Calculated properties

According to WC, Ca2GaTaO6 (space group #87) (remark: doubtful) has an effective mass of electrons of 0.81 m_e.
According to MS0, AgC5N6H3 (space group #14) has a calculated direct gap E_g,dir of 2.050 eV.
According to r2SCAN, Sr4In5La (space group #123) has a formation enthalpy of -0.56 eV per atom.
At the AM05+SOC level, ZrAu2 (space group #65) shows a near-Fermi-level density of states (DOS, window half-width ≈ 0.4 eV) of 0.577 states/eV per atom.
At the HSE06 level, MgLaPt2Al2 (space group #164) shows a lowest Γ-point phonon frequency excluding acoustic modes (imaginary reported as negative) of 68.31 cm⁻¹.
At the HSE06 level, La2Zr2O7 (space group Fd-3m) (+1% biaxial strain in the (001) plane) shows a volume per atom of 14.4 Å3/atom. When unstrained La2Zr2O7 (Fd-3m) is measured, the volume is 14.26 Å³/atom (diffraction).
At the GW (G0W0@r2SCAN) level, SrSc2O4 (space group #12) shows a calculated band gap E_g of 4.88 eV.
According to PBEsol, Hf2TiRu (space group #123) has a near-Fermi-level density of states (DOS, window half-width ≈ 0.2 eV) of 1.316 states/eV per atom and a mean Fermi velocity ⟨v_F⟩ of 2.916 10⁵ m/s.
According to HSE12s, Cu3VSSe3 (space group #160) has a Debye temperature derived from elastic moduli of 235.9 K.
At the HSE06 level, NaTaF6 (space group #225) shows a lattice constant a of 8.411 Å, a density of 3.549 g cm⁻³, a mean nearest-neighbour (NN) spacing of 1.955 Å, a shortest Ta–neighbor distance in the first coordination shell of 1.906 Å and a longest center-to-vertex distance in the Ta coordination polyhedron of 1.906 Å. When it is measured, a = 8.28 Å (powder X-ray diffraction).
At the HSE06 level, YB2 (space group #191) (on the lattice of NpB2) shows a calculated band gap E_g of 0.00 eV. As measured, unstrained YB2 (P6/mmm) has a band gap of 0 eV (metallic, no gap).
According to HSE06, Tl3Bi3Te5Se (space group #8) has a calculated direct gap E_g,dir of 0.905 eV and a m_h* (harmonic average over directions) of 0.216 m_e.